First-principles data

Task: estimate the DFT (PBEsol) result for a neutral Sn vacancy in Heusler LiAg2Sn (Fm-3m) (32-atom cell) (remark: doubtful).
Answer: density of electronic states g(E) within roughly 0.4 eV on either side of the Fermi level 0.284 states/eV per atom

Q: What does DFT (PBE) give for a (110)-oriented chalcopyrite ZnSnP2 surface (I-42d, no. 122) (thickness t = 4.0 Å)?
A: The calculated smallest direct gap is 1.490 eV.
As measured, ZnSnP2 (chalcopyrite, I-42d) has a band gap of 1.45 eV (300 K, direct, undoped).

Task: estimate the DFT (PBE) result for a neutral Ga-on-P antisite (next to 3 Ga and 1 In) in InGaP2 (Pmn21) (under -2.25% of biaxial strain in the (001) plane, 32-atom cell) (remark: doubtful).
Answer: total magnetic moment per cell 0.169 μ_B and largest atomic spin magnetic moment 0.015 μ_B

Task: estimate the DFT (PBEsol) result for trigonal Ge1 Si2 Sn1 (P3m1, no. 156).
Answer: atomic volume 24.1 Å³/atom

Task: estimate the TPSS result for the neutral Se self-interstitial in rocksalt SrSe (supercell of 32 atoms).
Answer: calculated largest E_g near the Fermi energy 2.053 eV and calculated highest occupied to lowest unoccupied eigenvalue gap 2.053 eV
In the lab, undoped SrSe (Fm-3m) shows a band gap of 3.81 eV (single crystal, optical spectra).

Q: What does r2SCAN+D3(BJ) give for ScGaN2 (P3m1)?
A: The elastic constant C33 is 208.2 GPa, the elastic constant C44 is 58.07 GPa, the Poisson's ratio from the Hill-averaged bulk and shear moduli is 0.332, the polycrystalline P-wave velocity is 7.301 km/s, the polycrystalline shear wave velocity is 3.663 km/s and the Θ_D (elastic) is 523.5 K.

Task: estimate the RPBE result for a (001)-oriented orthorhombic Co1 Ni2 Si6 surface (Immm, no. 71) (thickness t = 11.3 Å).
Answer: vacuum work function 4.64 eV

Q: What does MS2 give for KNbS3 (R3m)?
A: The hole effective mass m_h* harmonically averaged over directions is 0.696 m_e.

Task: estimate the DFT (PBEsol) result for a (11-20)-oriented hexagonal As2 Au1 Ba2 Pt1 surface (P-6m2, no. 187) (thickness t = 8.8 Å).
Answer: density of electronic states g(E) within roughly 0.2 eV on either side of the Fermi level 0.589 states/eV per atom

Q: What does DFT-LDA give for a (11-20)-oriented rhombohedral Al2 As5 Ga2 In1 surface (R3m, no. 160) (thickness t = 4.1 Å) (remark: doubtful: it includes the strain energy of another functional's geometry)?
A: The surface energy σ is 0.65 J/m².

Task: estimate the DFT-LDA result for the (11-20) surface of Zn4S3Se (P3m1) (3.8 Å film).
Answer: average nearest-neighbor distance 2.233 Å, slab thickness d between the centres of the outermost atoms 2.519 Å and shortest interatomic contact 2.215 Å

Q: What does DFT (PBE) give for the (010) surface of Zn4SSeTe2 (Cm) (8.3 Å film)?
A: The CBM depth below vacuum is 3.63 eV.

Q: What does r2SCAN meta-GGA give for O replacing N (site 3 of 5) in monoclinic Ga6 N5 P1 (Cm, no. 8) (1 of 10 replaced)?
A: The calculated highest occupied to lowest unoccupied eigenvalue gap is 0.000 eV.

Task: estimate the DFT (PBE) result for a (11-20)-oriented trigonal Bi2 Mg2 Sr1 surface (P-3m1, no. 164) (thickness t = 4.8 Å).
Answer: surface energy σ 0.44 J/m²

Q: What does MACE-MPA-0 (machine-learned potential) give for a neutral Ni-on-Co antisite in CoPtNi (P3m1) (27-atom cell, from the pure elements)?
A: The defect formation energy is 0.00 eV.

Task: estimate the DFT (PBE) result for a (010)-oriented orthorhombic C1 N4 Ti5 surface (Immm, no. 71) (thickness t = 4.3 Å).
Answer: average nearest-neighbor distance 2.060 Å, slab thickness d between the centres of the outermost atoms 2.324 Å and shortest interatomic contact 2.038 Å